Computed values

| crystal | symmetry | system | theory | remark | result | observed |
|---|---|---|---|---|---|---|
| OS$_2$Sc$_2$ | C2/m | - | diffusion Monte Carlo on cohesion (with LDA's fixed nodes) | - | DMC cohesive energy 5.92 eV atom⁻¹ | - |
| O$_5$SrV$_2$ | Pmmn | - | derived from the RPA on the spins' coupling (on r2SCAN+U's orbitals) | - | E$_{FM}$ − E$_{AFM}$ for the lowest antiparallel configuration (RPA) 16 meV per magnetic atom | - |
| Zr$_2$Si (dizirconium silicide) | I4/mcm | (112) face | DFT (r2SCAN) | - | vacuum work function 3.29 eV | - |
| Cu3Au-type MnPd$_3$ | - | - | DFT (r2SCAN) | the magnetic order is undecided | net magnetic moment μ 0.00 Bohr magnetons per atom | - |
| Al$_4$B$_6$O$_{15}$ | R3 | - | diffusion Monte Carlo on cohesion (with LDA's fixed nodes) | - | DMC cohesive energy 6.63 eV atom⁻¹ | - |
| ordered In$_{0.5}$Ga$_{0.5}$As$_{0.5}$P$_{0.5}$(01$\bar{1}$8) | R3m | - | DFT (r2SCAN) | - | E$_{surf}$ 0.61 J/m2 | - |
| La8Ge5Se | I-4 | (130) surface | DFT (r2SCAN) | - | E$_{surf}$ 0.93 J/m2 | - |
| ZnAl2GeN4 | Pmn21 | - | DFT (r2SCAN) | - | optical dielectric constant calculated with r2SCAN 4.78 | - |
| GeMnZn | F$\bar{4}$3m | double counting: fixed, bands: pbesol, kelvin: 600 | PBEsol+DMFT at 600 K with a fixed double counting | - | magnetic-ion PDOS normalized to the total DOS at the poorer DMFT gap edge (0 when the gap is absent or determined by a wide band) 0.00 %; DMFT lasting moment m averaged over the Mn sites 2.96 μB | - |
| AlNaSe$_2$ | I4/mcm | - | derived from diffusion Monte Carlo on cohesion (with LDA's fixed nodes) and from the RPA on formation and cohesion (on r2SCAN's orbitals) | - | amount by which the random phase approximation underestimates the cohesive energy 0.20 eV atom⁻¹ | - |
| orthorhombic barium disilicide | - | - | DFT (r2SCAN) | - | E$_f$ -0.46 eV atom⁻¹ | formation enthalpy = -36.6 kcal/mol, or -0.529 eV/atom (298 K) |
| Fe$_3$GaLi$_4$O$_8$ | R$\bar{3}$m | - | DFT (r2SCAN) | - | volume 9.0 Å3/atom | - |
| AlGa$_2$Mn$_3$(151) | Cmmm | - | DFT (r2SCAN) | - | E$_{surf}$ 1.45 J/m2 | - |
| orthorhombic platinum silicide | Pnma | - | DFT (r2SCAN) | - | elastic shear modulus 77 GPa; Young's modulus of elasticity 202 GPa | - |
| Bi$_2$O$_6$Sr | P$\bar{3}$1m | - | AFQMC on cohesion (against r2SCAN) | - | AFQMC correction to the cohesive energy -0.05 eV atom⁻¹ | - |
| LiNbO$_2$ (lithium niobite) | P6$_3$/mmc | - | AFQMC on the volume (with the RPA's size correction) | - | bulk modulus K calculated with AFQMC 155.4 GPa; V$_{AFQMC}$ 9.51 Å3/atom; relative AFQMC correction to the equilibrium volume -0.1 % | volume = 9.66 Å³/atom (diffraction) |
| Ir$_2$Mn | Cmcm | - | DFT (r2SCAN) | - | net magnetic moment μ 0.00 Bohr magnetons per atom | - |
| Fe$_8$MgZr$_3$ | R3m | - | DFT (r2SCAN) | - | E$_f$ -0.13 eV atom⁻¹ | - |
| Ni$_{17}$Zr$_2$ | R$\bar{3}$m | - | DFT (r2SCAN) | - | N(E$_F$) divided by the mean N(E) on the emptier side 1.389; average electronic DOS on the emptier side of E$_F$ 0.73 per eV per atom | - |
| Pb$_3$Zr$_5$(10$\bar{1}$2) | P6$_3$/mcm | - | DFT (r2SCAN) | - | vacuum work function 4.02 eV | - |
| Ag2Au3 | P4/m | - | DFT-PBEsol | - | K$_0$ 152 GPa | - |
| Na6(SO4)2ClF | Fm-3m | - | hybrid DFT (HSE06) | - | calculated electronic band gap 6.72 eV | - |
| V$_2$O$_3$ (vanadium sesquioxide) | Ia$\bar{3}$ | (110) face | DFT (r2SCAN) | - | E$_{surf}$ 1.34 J/m2 | - |
| La$_4$SbSe$_3$ | I4/mmm | - | r2SCAN+rVV10 | - | net magnetic moment μ 0.00 Bohr magnetons per atom | - |